Calculated properties

| Crystal | Space group | Case | Theory | Volume per atom [A^3/atom] | measured |
|---|---|---|---|---|---|
| Sn3ZnSe4 | No. 166 | - | DFT-PBEsol | 24.2 | - |
| Ti2Fe2Ir2SnAl | No. 115 | - | DFT-r2SCAN | 14.1 | - |
| Ge4STe3 | No. 160 | ε_biax = +0.5% in the (0001) plane | OFR2 | 25.6 | - |
| CO2-III | Cmce | at 2 GPa | r2SCAN+D3(BJ) | 12.1 | CO2 (Pa-3) at ambient pressure: volume 14.82 Å³/atom (150 K, diffraction) |